TiNbO4 in #65
functional: vdW-DF-C09
theoretical band gap Eg: 0.00 eV

CSiO4 in #69, at 6 gigapascals
functional: DFT (PBEsol)
theoretical band gap Eg: 4.51 eV

Ga2CS in #156
functional: PBE0
theoretical band gap Eg: 2.77 eV

antifluorite Rb2O in Fm-3m
functional: HSE03
theoretical band gap Eg: 2.57 eV

ordered PbS0.5Se0.5 in #166
functional: DFT (PBEsol)
theoretical band gap Eg: 0.17 eV
experiment: PbS0.5Se0.5 (alloy, Fm-3m): band gap = 0.33 eV (300 K)

ZrLi in #129
functional: rev-vdW-DF2
theoretical band gap Eg: 0.00 eV

2H-WSSe
functional: optB88-vdW
theoretical band gap Eg: 0.94 eV
experiment: WSSe (P3m1): optical gap = 1.84 eV (film, 1 layer, photoluminescence band centre)

NiAg2Al5 in #25, (001) in-plane biaxial strain of +2.4%, no out-of-plane cell relaxation
functional: DFT (PBE)
theoretical band gap Eg: 0.00 eV

39R-SiC, +0.75% [0001] uniaxial strain
functional: DFT (PBEsol)
theoretical band gap Eg: 1.71 eV
experiment: unstrained SiC (3C): band gap = 2.3 eV (indirect; same value listed for 0 K and room temperature)

Pb2SO5 in C2/m, +1% biaxial strain in the (001) plane
functional: HSE06@PBE
theoretical band gap Eg: 4.29 eV

Li2Cd2NAs in #160, at 10 gigapascals
functional: DFT (PBE)
theoretical band gap Eg: 0.00 eV

T2-Mo5B2Si
functional: TPSS
theoretical band gap Eg: 0.00 eV
experiment: band gap = 0 eV (Mo5SiB2 type (T2 phase), a metal, no gap)